compound  space group  case  observed  functional  remark  result
β-brass (CuZn)  Pm-3m, no. 221  +2% isotropic strain within the (111) plane  -  DFT-PBEsol  -  basal-plane ρλ 7.140 10⁻¹⁶ Ω m²; ρ × λ parallel to the c axis 7.035 10⁻¹⁶ Ω m²; E(ε) − E(0) 8.011 meV per atom; average in-plane stress (tensile positive) 5.286 GPa
HfWVC3  P3m1, no. 156  -  -  DFT-PBEsol  -  unit-cell parameter a 3.093 angstrom; c-axis length 7.490 angstrom; volumetric mass density 12.02 g/cm³; mean nearest-neighbor separation 2.152 angstrom
NaNbS2  P63/mmc  -1% uniaxial strain along [0001]  -  optB88-vdW  -  direction-averaged hole mass mh (harmonic mean) 0.640 m₀
Mg4Tl3Ag  Im-3m, no. 229  -  -  DFT-PBEsol  -  formation enthalpy -0.08 eV per atom
3C-gallium(III) phosphide  -  under biaxial strain of +1.5% in the (001) plane, other dimensions fixed  -  DFT-PBEsol  -  mean nearest-neighbor separation 2.379 angstrom; shortest P–neighbor distance in the first coordination shell 2.379 angstrom; longest center-to-vertex distance in the P coordination polyhedron 2.379 angstrom
BaAlSi  P-6m2, no. 187  -  -  DFT-PBE  -  average DOS within approximately ±0.2 eV of the Fermi level 0.546 states/eV per atom; average vF 4.411 10⁵ m/s
RuCoAl2  P4/mmm, no. 123  -  -  SCAN  -  theoretical E_gap 0.00 eV
dilithium molybdate  Fd-3m, no. 227  -  Li2MoO4 (hexagonal, R-3): formation enthalpy -1521 kJ/mol  RPBE  -  formation enthalpy -2.08 eV per atom
Ga3AlAs4  R3m, no. 160  -  -  DFT (LDA)  -  direction-averaged hole mass mh (harmonic mean) 0.104 m₀
LaRh2Si2  I4/mmm, no. 139  constrained to the LaCu2Si2 lattice  -  DFT-PBEsol  -  mean nearest-neighbor separation 2.543 angstrom; average of the 4 shortest interatomic distances from the Rh site 2.390 angstrom
B4 zinc(II) oxide  -  -  volume 11.90 Å³/atom (298 K, diffraction)  RPBE  -  volume per atom 12.9 A^3/atom
rock-salt lanthanum monosulfide  -  +3% isotropic strain within the (001) plane  -  DFT-PBE  -  average DOS within approximately ±0.2 eV of the Fermi level 0.607 states/eV per atom; average vF 6.532 10⁵ m/s; ħω_p (directional average) 5.556 eV; bare in-plane plasma frequency ωp,ab 5.431 eV; intraband plasma energy for polarisation parallel to the c axis 5.798 eV; orientation-averaged ρλ product 11.58 10⁻¹⁶ Ω m²
tetragonal perovskite PTO  -  +0.8% isotropic strain within the (001) plane  unstrained PbTiO3 (tetragonal perovskite, P4mm): bulk modulus 85.7 GPa (X-ray diffraction)  DFT-PBEsol  -  bulk modulus 84 GPa
antifluorite sodium selenide  -  +3% [001] uniaxial strain, lateral dimensions fixed  -  GW (G0W0 from PBE)  -  theoretical E_gap 3.51 eV
wurtzite boron nitride  -  applied [11-20]–[0001] shear of +0.75%  -  revPBE  -  me* 0.42 m₀
CdAg  Pm-3m, no. 221  -  -  PBE+D3(BJ)  without LO-TO splitting  highest optical phonon frequency at Γ 141 cm^-1